| crystal | symmetry | system | experiment | functional | result |
|---|---|---|---|---|---|
| HfSTe | P3m1, no. 156 | - | - | PBE+D3(BJ) | a-axis lattice constant 3.738 Å; c-axis length 6.231 Å; ρ 7.449 g cm⁻³; mean nearest-neighbour (NN) spacing 2.650 Å; mean spacing of neighbouring layers 6.231 Å |
| SnSiGe2 | Pm, no. 6 | Ga substitutional on Si (GaSi) (site 1 of 3), 1 in 6 | - | PBE | a-axis lattice constant 7.266 Å; unit-cell edge length b 4.153 Å; c-axis length 10.25 Å; mean dopant–neighbour distance over the 4 closest atoms 2.491 Å; relative variation of the volume per atom 0.475 % |
| BiSbSTe2 | R3m, no. 160 | Br substitutional on S (BrS), 1 in 7 | - | PBE+D3(BJ) | a-axis lattice constant 4.255 Å; c-axis length 28.59 Å; mean dopant–neighbour distance over the 6 closest atoms 3.134 Å; relative variation of the volume per atom 1.465 % |
| NbW2CN2 | P3m1 | - | - | PBE | a-axis lattice constant 2.927 Å; c-axis length 8.620 Å |
| CuPt-ordered InGaSb2 | R3m | Sn substituting for In, 25% Sn | - | LDA | a-axis lattice constant 4.423 Å; c-axis length 21.86 Å; mean dopant–neighbour distance over the 4 closest atoms 2.818 Å; relative variation of the volume per atom 1.592 % |
| CoAl | P213 | - | - | PBE | a-axis lattice constant 4.593 Å |
| RuSeTe | Pmn21, no. 31 | - | - | PBE | a-axis lattice constant 3.939 Å; unit-cell edge length b 5.128 Å; c-axis length 6.249 Å |
| TiNb2CN2 | Imm2, no. 44 | - | - | PBEsol | a-axis lattice constant 3.066 Å; unit-cell edge length b 4.338 Å; c-axis length 9.299 Å |
| TiTaAl6 | P4/mmm, no. 123 | - | - | r2SCAN | a-axis lattice constant 3.824 Å; c-axis length 8.552 Å |
| PbS2 | Ibam, no. 72 | Sb substitutional on Pb (SbPb), under +1% of biaxial strain in the (100) plane, 1 in 8 | - | PBEsol | a-axis lattice constant 5.983 Å; unit-cell edge length b 6.131 Å; c-axis length 7.536 Å; mean dopant–neighbour distance over the 8 closest atoms 2.958 Å; relative variation of the volume per atom -0.192 % |
| InGaPAs | Cm, no. 8 | Hf substitutional on In (HfIn) (next to 3 As and 1 P), 25% Hf | - | PBEsol | a-axis lattice constant 13.42 Å; unit-cell edge length b 4.061 Å; c-axis length 7.114 Å; mean dopant–neighbour distance over the 4 closest atoms 2.552 Å; relative variation of the volume per atom 0.112 % |
| SiGe | Cm | - | - | PBEsol | a-axis lattice constant 10.93 Å; unit-cell edge length b 3.919 Å; c-axis length 12.94 Å |
| Zn4SO3 | P-43m, no. 215 | - | - | PBE | a-axis lattice constant 4.818 Å |
| rock-salt ScAs | Fm-3m, no. 225 | - | a = 5.487 Å (NaCl type) | r2SCAN | a-axis lattice constant 5.482 Å; ρ 4.833 g cm⁻³; mean nearest-neighbour (NN) spacing 2.741 Å; average distance between As and its 6 nearest neighbours 2.741 Å |
| KRb2Au3Sb2 | R-3m, no. 166 | Sr substitutional on K (SrK), 1 in 4 | - | r2SCAN | a-axis lattice constant 6.564 Å; c-axis length 21.39 Å; mean dopant–neighbour distance over the 18 closest atoms 4.021 Å; relative variation of the volume per atom 0.066 % |
| B20 PtAl | P213 | - | a = 4.863 Å (FeSi type, powder XRD with LaB6 standard) | PBEsol | a-axis lattice constant 4.864 Å |
| ZrTi3O8 | Cmmm | - | - | PBEsol | a-axis lattice constant 6.557 Å; unit-cell edge length b 6.613 Å; c-axis length 6.052 Å |
| scheelite-type ZrSiO4 | - | - | a = 4.73, c = 10.48 Å (scheelite type) | PBEsol | a-axis lattice constant 4.735 Å; c-axis length 10.47 Å |
| Heusler Ni2MnSn | Fm-3m, no. 225 | - | a = 6.046 Å (X-ray diffraction at room temperature) | PBEsol | a-axis lattice constant 5.962 Å |
| Sc3Al2N5 | C2/m, no. 12 | C substitutional on N (CN) (next to 4 Al and 2 Sc), 1 in 15 | - | PBEsol | a-axis lattice constant 10.18 Å; unit-cell edge length b 3.072 Å; c-axis length 7.481 Å; mean dopant–neighbour distance over the 6 closest atoms 2.165 Å; relative variation of the volume per atom 0.744 % |
| AgAl6 | C2/m | Pb substituting for Al (next to 2 Ag and 10 Al), 16.7% Pb | - | PBEsol | a-axis lattice constant 8.811 Å; unit-cell edge length b 4.021 Å; c-axis length 7.592 Å; mean dopant–neighbour distance over the 12 closest atoms 3.191 Å; relative variation of the volume per atom 16.84 % |
| Al2AsP | Cm, no. 8 | - | - | PBEsol | a-axis lattice constant 6.826 Å; unit-cell edge length b 3.941 Å; c-axis length 6.829 Å; ρ 3.065 g cm⁻³; mean nearest-neighbour (NN) spacing 2.393 Å; average distance between P and its 4 nearest neighbours 2.390 Å |
| TaNbC2 | P-6m2 | V substituting for Nb, 1 in 8 | - | r2SCAN | a-axis lattice constant 3.682 Å; c-axis length 4.409 Å; mean dopant–neighbour distance over the 5 closest atoms 2.088 Å; relative variation of the volume per atom -1.185 % |
| HfN | P63/mmc, no. 194 | under -3% of biaxial strain in the (0001) plane | - | PBE | a-axis lattice constant 3.056 Å; c-axis length 5.524 Å |
| In2Ga2SSe3 | P3m1, no. 156 | As substitutional on S (AsS), 1 in 4 | - | PBE+D3(BJ) | a-axis lattice constant 3.879 Å; c-axis length 15.88 Å; mean dopant–neighbour distance over the 3 closest atoms 2.466 Å; relative variation of the volume per atom -0.448 % |
| TlPF6 | R-3m, no. 166 | Cd substitutional on Tl (CdTl), under -1% of biaxial strain in the (0001) plane (on the ordered crystal's own axes), 1 in 4 | - | PBEsol | a-axis lattice constant 5.297 Å; c-axis length 14.60 Å; mean dopant–neighbour distance over the 12 closest atoms 3.030 Å; relative variation of the volume per atom -1.138 % |
| Ta2Pt2SSe7 | Pm, no. 6 | - | - | PBE+D3(BJ) | a-axis lattice constant 6.039 Å; unit-cell edge length b 3.549 Å; c-axis length 11.54 Å; ρ 8.974 g cm⁻³; mean nearest-neighbour (NN) spacing 2.502 Å; conventional-cell β 91.23 deg |
| Ta | Im-3m, no. 229 | - | a = 3.3 Å (bcc, 298 K) | r2SCAN | a-axis lattice constant 3.308 Å |
| MgZnO2 | P3m1, no. 156 | Mn substitutional on Zn (MnZn), 1 in 9 | - | PBEsol | a-axis lattice constant 3.272 Å; c-axis length 5.141 Å; mean dopant–neighbour distance over the 4 closest atoms 2.026 Å; relative variation of the volume per atom 0.501 % |
| Mg7ZnO8 | P2/m, no. 10 | - | - | PBE | a-axis lattice constant 5.214 Å; unit-cell edge length b 3.013 Å; c-axis length 9.986 Å |
| GeSi2O6 | C2, no. 5 | - | - | PBE | a-axis lattice constant 8.802 Å; unit-cell edge length b 5.000 Å; c-axis length 5.586 Å; ρ 3.037 g cm⁻³; mean nearest-neighbour (NN) spacing 1.656 Å; average distance between Ge and its 4 nearest neighbours 1.768 Å |
| ScSbSTe2 | - | 2D slab | - | PBE | a-axis lattice constant 4.109 Å; vertical distance between the top and bottom atoms 6.802 Å |